Computed values

We ran GGA-PBE on CsCl-type AuMg(110) (t_film = 9.2 Å) (remark: doubtful) and found that its density of states within about 0.2 eV of the Fermi energy is 0.369 states/eV per atom.
We ran DFT-LDA on the (001) surface of NaMgF3 in Pnma (10.7 Å film) and found that its ionisation energy is 8.33 eV.
We ran r²SCAN on the (10-10) surface of wurtzite GaAs in P63mc (13.8 Å film) and found that its computed band gap is 1.26 eV. When bulk GaAs (phase not stated) is measured, the band gap is 1.43 eV (near room temperature).
We ran GGA-PBE on the (101) facet of CuO (copper oxide) in P4_2/mmc (t_film = 5.0 Å) and found that its vacuum work function is 5.78 eV. In the lab, CuO (C2/c) shows a work function of 5.34 eV (photoelectric threshold of semiconductor, surface possibly not fully clean).
We ran r²SCAN on N on the Se site (NSe) in YSeH in P-6m2 (1/8 substitution) and found that its a is 3.802 angstrom, its c lattice constant is 3.851 angstrom, its mean distance between the dopant and its 12 nearest neighbours is 2.857 angstrom and its volume change per atom is -3.595 %.
We ran HSE on the (11-20) surface of BaHfN2 in R3m (5.5 Å film) and found that its computed band gap is 0.98 eV. Measurements on bulk BaHfN2 (P4/nmm) find a band gap of 2.17 eV (polycrystal, optical absorption edge).
When a sheet of 1T-NbSe2 in P-3m1 (1 layer) is calculated with DFT-LDA (remark: doubtful: it includes the strain energy of another functional's geometry), the enthalpy of formation is -0.79 eV per atom.
When the neutral C vacancy (VC) in Ti3CN2 in C2/m (30-atom supercell) is calculated with GGA-PBEsol, the density of states within about 0.4 eV of the Fermi energy is 0.351 states/eV per atom.
We ran GGA-PBE on the (001) facet of rutile (TiO2) (t_film = 5.9 Å) and found that its ionisation energy is 6.88 eV. In the lab, the (001) surface of TiO2 (P42/mnm) shows an ionisation energy of 7.36 eV (single crystal, (001) face, photoelectron spectroscopy).
When the neutral Mn vacancy (VMn) in MnO (manganese oxide) in R-3m (28-atom simulation cell, Mn-rich chemical potentials) is calculated with vdW-DF (remark: doubtful: it includes the strain energy of another functional's geometry), the defect formation enthalpy ΔH_f is 0.45 eV.
When Sn2GePb(11-20) in P3m1 (t_film = 4.6 Å) is calculated with GGA-PBE, the γ_surf is 0.35 J m⁻².
When ScBiAlGaO6 in R3 is calculated with GGA-PBEsol, the ε_s is 27.1.